formula, space group, experimental value, method, remark, highest optical phonon frequency at Γ [1/cm]
CsInF4, P4/mbm, -, r²SCAN, without LO-TO splitting, 567
orthorhombic AgCs2ClF8, "Immm, #71", -, r²SCAN, without LO-TO splitting, 594
NaF, P42/m, NaF (Fm-3m): highest zone-centre phonon = 250.5 cm⁻¹, r²SCAN+rVV10, without LO-TO splitting, 404
tetragonal SnZnK2Se4, "I-42m, #121", -, r²SCAN, without LO-TO splitting, 253
Na2Ta4O11, R-3c, -, r²SCAN, without LO-TO splitting, 893
RaTiO3, P63/mmc, -, HSE06, without LO-TO splitting, 695
ScAl2O3N, R3m, -, r²SCAN, without LO-TO splitting, 756
triclinic Na2Sr2Ti4VSi2O20P, "P1, #1", -, r²SCAN, without LO-TO splitting, 1031
trigonal Mo2MgCaO8, "P-3m1, #164", -, r²SCAN, without LO-TO splitting, 969
hexagonal lead chloride fluoride, "P-62m, #189", -, r²SCAN+rVV10, without LO-TO splitting, 271
tetragonal neodymium dititanate, "I4/mmm, #139", -, r²SCAN, without LO-TO splitting, 936
SrBiO2Cl, P4/mmm, -, r²SCAN+rVV10, without LO-TO splitting, 522
orthorhombic SnTiO4, "Cmm2, #35", -, r²SCAN, without LO-TO splitting, 792
orthorhombic Ce2NaN3, "Immm, #71", -, r²SCAN, without LO-TO splitting, 501
SrF2, P-62m, "SrF2 (fluorite, Fm-3m): highest zone-centre phonon = 383 cm⁻¹ (300 K)", r²SCAN, without LO-TO splitting, 392
tetragonal BeNa3F5, "P4/nmm, #129", -, r²SCAN, without LO-TO splitting, 851
rhombohedral potassium lanthanum sulfide, "R-3m, #166", -, r²SCAN, without LO-TO splitting, 243
monoclinic Ba2CaB2O6, "C2/m, #12", -, r²SCAN, without LO-TO splitting, 1228
monoclinic Sr3O4, "C2/m, #12", -, r²SCAN, without LO-TO splitting, 989
orthorhombic tin difluoride, "Fdd2, #43", -, r²SCAN, without LO-TO splitting, 394
monoclinic potassium azide, "P2/m, #10", KN3 (I4/mcm): highest zone-centre phonon = 2002 cm⁻¹ (infrared), r²SCAN, without LO-TO splitting, 2151
orthorhombic stannic sulfide, "Pnnm, #58", "SnS2 (P-3m1): highest zone-centre phonon = 339 cm⁻¹ (single crystal, room-temperature far-infrared reflectivity)", r²SCAN+rVV10, without LO-TO splitting, 365
gamma-Na2BeF4, Pnma, -, r²SCAN+rVV10, without LO-TO splitting, 866
orthorhombic iodic anhydride, "Pbcn, #60", I2O5 (P21/c): highest zone-centre phonon = 834 cm⁻¹ (Raman spectroscopy), r²SCAN+D4, without LO-TO splitting, 861